Simulation summary

r2SCAN+rVV10 gives Bi2P2Te4I3Br [Cm, No. 8] (remark: doubtful: it includes the strain energy of another functional's geometry) an energy of mixing from BiPTe2I2 and BiPTe2Br2 in the Pm structure of 2.853 meV/atom.
DFT (r2SCAN) gives alpha-NaFeO2-type SrHfN2 an elastic constant C33 of 372.9 GPa, an elastic constant C44 of 112.0 GPa, a Poisson's ratio (Hill average) of 0.206, a longitudinal speed of sound in a polycrystal of 6.264 km/s, a transverse speed of sound in a polycrystal of 3.811 km/s and an elastic Debye temperature of 517.4 K.
r2SCAN+rVV10 gives 1T-GeI2 (-0.75% isotropic strain within the (0001) plane) (remark: without LO-TO splitting) a highest zone-center phonon of 178 cm⁻¹.
DFT (LDA) gives B19 TiAu [Pmma] a magnetic moment of 0.1 μB per atom.
r2SCAN+D3(BJ) predicts that InGa5Te3Se3 [Cm] (remark: without LO-TO splitting) has a highest zone-center phonon of 293 cm⁻¹.
r2SCAN+SOC gives Cu2ZnSnS4 [I-4, No. 82] (+2.4% isotropic strain within the (001) plane) a volume of 20 Å³ per atom. As measured, unstrained Cu2ZnSnS4 (I-4) has a volume of 20.02 Å³/atom (293 K, diffraction).
hybrid DFT (HSE06) gives FeSeS [Pmn21, No. 31] a theoretical band gap of 1.8 eV.
AM05 predicts that KLi2F3 [Immm, No. 71] has a hole mass (harmonic mean over directions) of 2.342 m_e, a shear modulus (Hill average) of 30.35 GPa, a Young's modulus (Hill average) of 76.34 GPa, a Poisson's ratio (Hill average) of 0.258 and a longitudinal speed of sound in a polycrystal of 6.004 km/s.
DFT (r2SCAN) gives Y2Fe4Si3Ge [Amm2] (+2.4% biaxial strain in the (001) plane, other dimensions held) a lowest optical phonon at the zone centre (negative if imaginary) of 112.8 cm⁻¹.
DFT (PBEsol) predicts that TaZnRhAl [F-43m, No. 216] has a bulk modulus of 187 GPa.
r2SCAN+rVV10 predicts that Nb6Cr [C2/m, No. 12] (uniaxial [100] strain of +0.5%) has a volume of 17 Å³ per atom.
PET-MAD-S 1.6 (machine-learned potential) gives FrBiBr6 [R-3, No. 148] (+2.25% isotropic strain within the (11-20) plane) an energy relative to the unstrained cell of 1.113 meV/atom and a mean in-plane stress, positive in tension of 0.211 GPa.
DFT (PBEsol) predicts that Ta2NbMo2Rh [I4/mmm, No. 139] has a density of states within about 0.4 eV of the Fermi level of 0.681 states/eV per atom, a shear modulus (Hill average) of 76.99 GPa, a Young's modulus (Hill average) of 208.9 GPa, a highest zone-centre vibration of the computed cell of 256.8 cm⁻¹, an energy of mixing from Ta3Mo2Rh and Nb3Mo2Rh in the P4/mmm structure of 1.205 meV/atom and a Poisson's ratio (Hill average) of 0.357.
DFT (PBEsol) gives rhombohedral GeTe a volume of 26 Å³ per atom. When GeTe (Fm-3m) is measured, the volume is 27.16 Å³/atom (diffraction).
hybrid DFT (HSE06) gives CdGa2Te2Se2 [C2, No. 5] a volume of 30 Å³ per atom.
hybrid DFT (HSE06) gives MoW2Co [Ama2, No. 40] a magnetic moment of 0.7 μB per atom.
DFT (PBEsol) predicts that NaLiH6PtO6 [P3, No. 143] (remark: doubtful: it includes the strain energy of another functional's geometry) has an energy of mixing from Li2H6PtO6 and Na2H6PtO6 in the P-3 structure of 12.13 meV/atom.
DFT (PBEsol) gives TlZnF3 [Pm-3m] a volume of 14 Å³ per atom.
DFT (LDA) gives Ca2OTe [P4/nmm] (remark: without LO-TO splitting) a highest zone-center phonon of 437 cm⁻¹.
MACE-MPA-0 (machine-learned potential) predicts that Ga2PBi [I-42d] (remark: without LO-TO splitting) has a highest zone-center phonon of 316 cm⁻¹.
TM predicts that Li2MgBr2Cl2 [Cmmm, No. 65] (remark: doubtful) has a hole mass (harmonic mean over directions) of 0.875 m_e.
DFT (PBEsol) gives Au2Ni2AsP [P4mm, No. 99] a density of states within about 0.2 eV of the Fermi level of 0.582 states/eV per atom, a Drude plasma energy (mean over directions) of 5.485 eV, a Drude plasma energy (in the basal plane) of 5.696 eV, a Drude plasma energy (along c) of 5.035 eV, a resistivity times mean free path, ρλ (mean over directions) of 9.435 10⁻¹⁶ Ω m² and a resistivity times mean free path, ρλ (in the basal plane) of 8.880 10⁻¹⁶ Ω m².
BEEF-vdW gives Ca2Ga2S5 [P-3m1] (remark: without LO-TO splitting) a highest zone-center phonon of 447 cm⁻¹.
hybrid DFT (HSE06) predicts that TiNbTa4C6 [C2/m] has a bulk modulus of 336 GPa.
DFT (r2SCAN) gives Mn4AlC [I422] a lowest optical phonon at the zone centre (negative if imaginary) of 132.9 cm⁻¹.
DFT (r2SCAN) gives KLuS2 [P-3m1, No. 164] a volume of 25 Å³ per atom. In experiments on KLuS2 (R-3m), the volume is 24.61 Å³/atom (301 K, diffraction).
DFT (LDA) predicts that SrPd2Sn2 [I4/mmm] has a density of states within about 0.2 eV of the Fermi level of 0.552 states/eV per atom.
optB86b-vdW gives TaMo5 [Cmmm, No. 65] a density of states within about 0.2 eV of the Fermi level of 0.529 states/eV per atom.
r2SCAN+SOC gives WMoCuAl9 [P312, No. 149] a density of states within about 0.4 eV of the Fermi level of 0.445 states/eV per atom.
DFT (PBEsol) gives CaHN [I4mm, No. 107] (remark: doubtful: two programs disagree under PBEsol) a birefringence (extraordinary less ordinary index) of -0.045.
DFT (PBEsol) gives YGaN2 [P-4m2, No. 115] a long-wavelength refractive index (mean over directions) of 2.684.
hybrid DFT (HSE06) gives ZrRh5 [P2/m, No. 10] a theoretical band gap of 0.0 eV.